rev-vdW-DF2 run on PdTe2 (P-3m1) finished: atomic volume = 24.7 Å3/atom; vs experiment: volume = 23.90 Å³/atom (113 K, diffraction)